Simulation summary

compound; space group; case; theory; remark; result; experimental value
CIn₂S; R3m; -2% (0001) biaxial strain; PBEsol; -; "elastic strain energy 10.07 meV per atom; average in-plane stress (tensile positive) -3.945 GPa"; -
ReSeTe₃W; Pm; -; PBE+D3(BJ); -; "ρ_calc 9.840 g cm⁻³; average nearest-neighbour interatomic distance 2.664 Å; lattice constant a 6.128 Å; lattice constant b 3.379 Å; lattice parameter c 13.58 Å; conventional-cell β 93.06 degrees"; -
RuTa; R3̄m; -; SevenNet-0 (machine-learned potential); -; E_f -0.13 eV atom⁻¹; -
Hf₂O₇Sb₂; Fd3̄m; -; PBEsol; -; "ρ_calc 8.093 g cm⁻³; average nearest-neighbour interatomic distance 2.127 Å; lattice constant a 10.54 Å; mean bond length between the Hf site and its 6 nearest neighbours 2.069 Å"; -
FeGe₃Mn₄; P3̄1m; -; PBE; -; E_f -0.10 eV atom⁻¹; -
Bi₂Cu₂MgO₈Sr₂; I4/mmm; under 4.5 GPa pressure; PBE+D3(BJ); -; volumetric strain -4.327 %; -
Cu2GaAlO4; P2/m; -; PBEsol; -; E_f -1.77 eV atom⁻¹; -
SiSn; Imm2; -; MACE-MPA-0 (machine-learned potential); -; volume 28.9 Å³/atom; -
Sb; Pm3̄m; starting from the Pm-3m structure; vdW-DF; -; incompressibility 45 GPa; Sb (R-3m): bulk modulus 38.3 GPa (measurement temperature between 1 and 300 K)
hcp Zn; P6₃/mmc; -; PBEsol; -; volume 14.1 Å³/atom; volume 15.21 Å³/atom (diffraction)
Fe₅Mn₈Ni₃; P4/mmm; -; PBE; -; total magnetic moment per atom 1.86 μB per atom; -
CaCdSn₂; P4/mmm; +2.4% (001) biaxial strain; PBE; -; "DOS within ~0.2 eV of EF 0.424 states/eV per atom; elastic strain energy 5.922 meV per atom; average in-plane stress (tensile positive) 1.712 GPa"; -
AlGaIn₂O₆; P6̄m2; +1% (112̄0) biaxial strain; MACE-MPA-0 (machine-learned potential); -; "elastic strain energy 1.839 meV per atom; average in-plane stress (tensile positive) 2.538 GPa"; -
CSi₇; P4̄3m; -1.5% (001) biaxial strain; Tersoff (force field); -; "elastic strain energy 4.386 meV per atom; average in-plane stress (tensile positive) -2.803 GPa"; -
Al₂N₅Sc₃; C2/m; ε_[100] = +1.5%, uniaxial; PBEsol; -; volume 10.2 Å³/atom; -
CoPdSi₄; P4/mmm; +2.25% (001) biaxial strain; PBE; -; volume 14.7 Å³/atom; -
FeGa3; P42/mnm; +2% biaxial strain in the (001) plane, other dimensions held; r²SCAN; -; calculated minimum direct band gap 0.908 eV; -
CdS₃Zn₂; P3m1; -1.6% (0001) biaxial strain; Stillinger-Weber (force field); -; volume 21.0 Å³/atom; -
HfSi₂Ti; P2₁/m; ε_[010] = +2%, uniaxial; PET-OMat-S (machine-learned potential); -; volume 16.3 Å³/atom; -
CCo₈N; Fm3̄m; -; PBE; -; total magnetic moment per atom 1.25 μB per atom; -
CP₂Sr₂Y₂; P6̄m2; -; PET-MAD-S 1.6 (machine-learned potential); -; "G_Hill 23.70 GPa; VRH-averaged elastic modulus E 62.20 GPa; elastic constant C11 98.42 GPa; elastic constant C12 56.15 GPa; elastic constant C13 25.02 GPa; elastic constant C33 93.29 GPa"; -
K2LaNdO4; I-4m2; -; MACE-MPA-0 (machine-learned potential); without LO-TO splitting; ω_max(Γ) 399 cm^-1; -
MgCdSTe; R3m; +1% biaxial strain in the (11-20) plane; PBE0@PBE; -; calculated minimum direct band gap 2.016 eV; -
Heusler LiPd₂Si; -; -; r²SCAN; -; "elastic constant C44 77.88 GPa; ν_VRH 0.360; longitudinal wave velocity of the polycrystalline aggregate 5.179 km s⁻¹; polycrystalline transverse sound velocity 2.419 km s⁻¹; ΘD (elastic) 346.1 K"; Debye temperature 230 K (polycrystal, calorimetric, T³ term of the low-temperature heat capacity)
HgTe₂Zn; P4̄m2; ε_[110] = -1.5%, uniaxial; Stillinger-Weber (force field); -; volume 30.8 Å³/atom; -
Hg₃SeTe₂; P3m1; ε_[0001] = -2.4%, uniaxial; PBEsol; -; avg. transverse strain εT 0.723 %; -
NbO₆Ru₂Sr; Fm3̄m; -; PBEsol; -; volume 11.5 Å³/atom; -
AlO₃Y; Imma; ε_[001] = +1.5%, uniaxial; LAK; -; hole effective mass (harmonic mean over directions) 1.020 m_e; -
GaIn₃P₄; Amm2; sheared by +3.38% between the [100] and [010] axes; MACE-MPA-0 (machine-learned potential); -; lowest zone-center optical phonon frequency (negative if imaginary) 58.06 cm^-1; -
TaNSe; C2/m; -; SCAN; doubtful: it includes the strain energy of another functional's geometry; E_f -0.80 eV atom⁻¹; -
CrTi2VC4; C2/m; -; LDA; -; DOS within ~0.2 eV of EF 0.473 states/eV per atom; -
GeS; -; sheet, +2.4% in-plane uniaxial strain perpendicular to the shortest lattice vector; PBE; -; EA 3.31 eV; -